First-principles data

Measurements on Cu3Sn (Cmcm) find a volume of 14.29 Å³/atom (293 K, diffraction). With DFT-PBEsol, we obtain for Cu₃Sn (#194) a mean atomic volume of 13.8 Å³ per atom.
Calculations on ordered Ba₀.₅Sr₁.₅OI₂ (#8) with MACE-MPA-0 (machine-learned potential) yield a mean atomic volume of 34.0 Å³ per atom.
With PET-MAD-S 1.6+D3(BJ) (machine-learned potential), we obtain for ordered GaHf₀.₅Zr₀.₅P₂F (#44) a mean atomic volume of 18.7 Å³ per atom.
Calculations on FePt₂Ni (#12) with EAM (force field) yield a mean atomic volume of 12.7 Å³ per atom.
With PET-OMAD-S (machine-learned potential), we obtain for PdPtGe₂ (#31) a mean atomic volume of 16.0 Å³ per atom.
Calculations on WHfO4 (P-421m) with DFT (r2SCAN) yield a mean atomic volume of 11.9 Å³ per atom.
Calculations on Sc2Se2Te (R3m) with rev-vdW-DF2 yield a mean atomic volume of 25.5 Å³ per atom.
With r2SCAN+D3(BJ), we obtain for ordered Sn₀.₇₅Ge₀.₂₅S₁.₅Se₀.₅ (#1) a mean atomic volume of 27.3 Å³ per atom.
With DFT-PBEsol, we obtain for ScInO₃ (#12) a mean atomic volume of 12.6 Å³ per atom.
With PET-OMat-S (machine-learned potential), we obtain for SrCu₂S₂ (#139) a mean atomic volume of 18.0 Å³ per atom.
Calculations on In4PN3 (P-43m) with DFT-PBE yield a mean atomic volume of 18.4 Å³ per atom.
With r2SCAN+D4, we obtain for NaCd₂Ga (#216) a mean atomic volume of 20.7 Å³ per atom.